Simulation summary

r2SCAN+rVV10 run on tetragonal Hf3 O8 Ti1 (I-42m) finished: mean atomic volume = 11 Å3/atom
PBEsol run on cubic Ho3 N1 Sn1 (Pm-3m) finished: compression modulus = 102 GPa
r2SCAN with the gap of HSE06, with independent particles run on YCrO3 (Pnma) finished: extinction coefficient κ of the film at a wavelength of 193 nm = 0.34, index of refraction of the film at 193 nm = 2.55
r²SCAN run on monoclinic La2 N2 S1 (31-1) (C2/c) finished: valence band maximum below the vacuum level = 2.8 eV
r²SCAN run on ThCr2Si2C (P4/mmm), (102) surface finished: work function φ = 3.8 eV
r2SCANh run on tetragonal Bi1 Ga2 S4 (P4/nnc) finished: magnetization M = 0.0 μB per atom
r2SCAN+U run on orthorhombic Ni1 O6 Pt3 (Pbam) (remark: without scattering by spins) finished: κ_ph,a (300 K, r2SCAN+U BTE) = 26.92 W/m-K, κ_lat,b (300 K, BTE, r²SCAN+U) = 24.03 W/m-K, phonon thermal conductivity in the c direction at 300 K from the BTE with r2SCAN+U force constants = 42.30 W/m-K, phonon thermal conductivity κ_ph in the direction where it is highest, from the Boltzmann equation with r2SCAN+U at 300 K = 42.30 W/m-K, κ_l,avg (300 K, isotopically pure, BTE, r²SCAN+U) = 31.59 W/m-K
HSE06 run on orthorhombic O12 Ti3 W2 (Pbcn) finished: computed bandgap = 3.7 eV
r²SCAN run on LuBi3O6 (R-3) finished: E_form = -1.9 eV/atom
r²SCAN run on tetragonal Pt3Al (P4/mbm) finished: E_form = -0.7 eV/atom; vs observed: formation enthalpy = -280 kJ/mol (quoted from the de Boer 1988 and Pretorius 1991 compilations)
r2SCAN+U run on tetragonal Co1 Fe8 O16 Zn3 (P-4m2) finished: r2SCAN+U BTE phonon MFP at 50% thermal conductivity accumulation at 300 K = 201.1 nm, four-phonon scattering fraction for heat-carrying modes at 300 K from the Boltzmann transport equation with r2SCAN+U = 4.5 %
r²SCAN run on monoclinic Cl4 Mg1 Sr1 (P2/c) finished: mean atomic volume = 25 Å3/atom
r²SCAN run on Tl (Im-3m), no spin finished: ρ = 11.31 g/cm³, cohesive energy of the solid = 2.08 eV/atom, DOS at the Fermi level = 0.447 per eV per atom; vs observed: Tl (P63/mmc): cohesive energy = 1.86 eV per atom (0 K); Tl (β, bcc, Im-3m): density = 11.75 g/cm³ (high-temperature phase, actual measurement temperature unclear)
HSE06 run on triclinic Bi14 O24 W1 (P1) finished: mean atomic volume = 18 Å3/atom
r²SCAN run on orthorhombic bismuth tantalate (Pnna) finished: high-frequency dielectric constant ε_∞ (r2SCAN) = 5.35
r²SCAN run on orthorhombic Ag5 Ca2 (Ibam) finished: second-highest principal plasma energy divided by the highest = 0.93, fraction of incident solar radiation absorbed by a flat surface = 22 %, daylight transmittance at a film thickness of 10 nm = 48 %, plasmonic quality factor −ε_1/ε_2 at 633 nm = 1.87, reflectivity at 633 nm = 79 %, polarization-dependent reflectance difference (633 nm) = 3 points
r²SCAN run on Zr2CO (R-3m) finished: minimum over directions of the phonon-limited resistivity ρ at 300 K (r2SCAN, with SOC correction if any) = 12.95 micro-ohm cm
Boltzmann equation in r2SCAN+U run on columbite copper niobate (remark: without scattering by spins) finished: κ_L,max/κ_L,min at 300 K from the r²SCAN+U phonon BTE = 1.54, lowest directional κ_L at 300 K (r2SCAN+U, phonon BTE) = 3.32 W/m-K, r2SCAN+U BTE lattice thermal conductivity κ_lat at 300 K, averaged over x, y and z = 4.47 W/m-K, average κ_lat (r2SCAN+U, 300 K, grain size 50 nm) = 3.2 W/m-K
G0W0 from r2SCAN run on orthorhombic Nb5 Rh1 (Cmmm), start: r²SCAN finished: hot-electron lifetime at 2 eV (G0W0) = 7.2 fs, electron IMFP at 2 eV (G0W0) = 3.1 nm, hot-hole lifetime at 2 eV (G0W0) = 4.4 fs, hot-hole inelastic mean free path λ_h at 2 eV from one-shot GW = 1.2 nm, electron IMFP at 5 eV (G0W0) = 0.7 nm
r²SCAN run on orthorhombic B4 Dy1 Mo1 (Pbam) finished: κ_L along the highest-κ direction at 300 K (r2SCAN, BTE) = 36.30 W/m-K, lattice thermal conductivity enhancement on isotopic purification at 300 K (r2SCAN) = 9.6 %
r²SCAN run on orthorhombic S2 Sc2 Se1 (Fddd), temperature: 300 finished: κ_L along the highest-κ direction at 300 K (r2SCAN, BTE) = 5.35 W/m-K, κ_L (avg., isotopically pure, 300 K, r2SCAN-BTE) = 5.11 W/m-K, τ_4ph⁻¹/τ_tot⁻¹ for heat-carrying modes (r2SCAN-BTE, T = 300 K) = 3.8 %, cutoff MFP giving half of the total lattice thermal conductivity at 300 K by the BTE with the r2SCAN meta-GGA = 58.2 nm, r2SCAN-BTE κ_l ∥ a at 300 K = 5.35 W/m-K, phonon thermal conductivity along b at 300 K from r²SCAN Boltzmann transport calculations = 5.08 W/m-K
r2SCAN+U run on monoclinic Fe1 La1 O6 Sn1 Sr1 (P21) finished: computed bandgap = 2.6 eV
PBEsol run on ZrNbSi (I4/mmm), (114) surface finished: work function φ = 4.0 eV
r²SCAN run on tetragonal F6 O1 Sr4 (100) (P42/nmc) finished: surface energy σ = 0.7 J m⁻²